Calculated properties

PET-OMat-S (machine-learned potential) predicts that monoclinic Cu2Fe [P21/m] (remark: not the ground state) has a bulk elastic modulus of 145 GPa. rVV10 gives monoclinic PbSSe3W [Pm] a D(E) averaged from about 0.2 eV below to about 0.2 eV above EF of 0.265 states/eV per atom. DFT (r2SCAN) predicts that CsRbK4Cl6 [C2/m] has an E_f of -2.21 eV/atom. PET-OMat-S (machine-learned potential) predicts that tetragonal AsCuSr [I41md] has a bulk elastic modulus of 55 GPa. DFT (PBEsol) predicts that orthorhombic MgO2Sn [Pmmn] has an average electron effective mass of 0.50 mₑ. DFT (PBEsol) gives Sn3Pb3C4Ge2 [Pmm2] a lattice parameter a of 3.824 Å, a b-axis length of 3.900 Å, a lattice parameter c of 16.89 Å, a calculated density of 7.721 g/cm3 and a mean distance to the closest neighbouring atom of 2.345 Å. DFT (PBEsol) gives monoclinic InNbO4 [P2/c] (+0.8% uniaxial strain along [100]) an atomic volume of 12.1 Å³ per atom. Experiment gives unstrained InNbO4 (P2/c) a volume of 11.96 Å³/atom (diffraction). DFT (PBEsol) gives Hf2NiCu3AlGa [P3m1] (+2.25% biaxial strain in the (0001) plane) an atomic volume of 15.1 Å³ per atom. DFT (PBEsol) predicts that Ag2HgSiS3Te [Cm] (+2% biaxial strain in the (010) plane) has an atomic volume of 23.9 Å³ per atom. GFN1-xTB (tight binding) predicts that trigonal CSi [P3m1] (+2% uniaxial strain along [1-100]) has a hole conductivity effective mass (directional harmonic mean) of 0.966 mₑ, a strain energy of 4.874 meV per atom and a uniaxial stress (tension positive) of 6.908 GPa. As measured, unstrained CSi (6H, P63mc) has a hole mass of 1 m_e (single overall value). SCAN gives tetragonal GeO4Ti [P-4m2] (remark: doubtful: it includes the strain energy of another functional's geometry) an E_f of -2.43 eV/atom. optB88-vdW predicts that orthorhombic CaO3Zn2 [Immm] (at 20 GPa) has an atomic volume of 10.5 Å³ per atom. CHGNet 0.3.0+D3(BJ) (machine-learned potential) predicts that orthorhombic La4O8Pd [Cmmm] has a lowest zone-centre optic mode frequency (negative when imaginary) of -118.6 1/cm. DFT (r2SCAN) gives orthorhombic Ag2O2Pd [Immm] (-2% biaxial strain in the (010) plane) a longest Ag–X distance (X = first-shell neighbor) of 2.315 Å and a relative change in the (010) interplanar spacing of 1.615 %. SevenNet-0 (machine-learned potential) predicts that tetragonal Co2Ni2Pt3 [I4mm] (-1.2% uniaxial strain along [110]) has an atomic volume of 13.0 Å³ per atom. r²SCAN-L predicts that Hf3SSe3Te2 [P3m1] (remark: doubtful: it includes the strain energy of another functional's geometry) has an E_f of -1.34 eV/atom. PET-OMat-S (machine-learned potential) gives tetragonal Au2Mn [I4/mmm] an elastic constant C44 of 58.39 GPa and a Poisson's ratio (Voigt–Reuss–Hill average) of 0.400. DFT (PBEsol) gives tetragonal Al2LaO6Ti [P4/mmm] an atomic volume of 10.0 Å³ per atom. HSE12 gives tetragonal Cu2Ga2Sr [P4/nmm] an atomic volume of 19.4 Å³ per atom. DFT (PBEsol) predicts that tetragonal Fe5NiPt4 [P4/mmm] (+0.75% uniaxial strain along [001]) has a magnetic moment of 1.61 μB/atom. r²SCAN+rVV10 gives triclinic Cl2GaI2Y [P-1] (-2% biaxial strain in the (001) plane) a lattice parameter a of 7.656 Å, a b-axis length of 7.878 Å, a lattice parameter c of 8.372 Å, a calculated density of 3.918 g/cm3, a mean distance to the closest neighbouring atom of 2.809 Å and a minimum first-shell distance around Ga of 2.938 Å. DFT (r2SCAN) predicts that trigonal C4HfNbSi2 [P3m1] has an atomic volume of 12.7 Å³ per atom. DFT (r2SCAN) predicts that cubic Mn4TaTi [F-43m] (remark: doubtful) has a D(E) averaged from about 0.2 eV below to about 0.2 eV above EF of 0.548 states/eV per atom, a spin polarisation near the Fermi level of 47.36 % and a largest atomic spin magnetic moment of 1.885 μ_B. HSEsol predicts that GeNiTi half-Heusler (+2.4% uniaxial strain along [111]) has a calculated band gap Eg of 0.79 eV.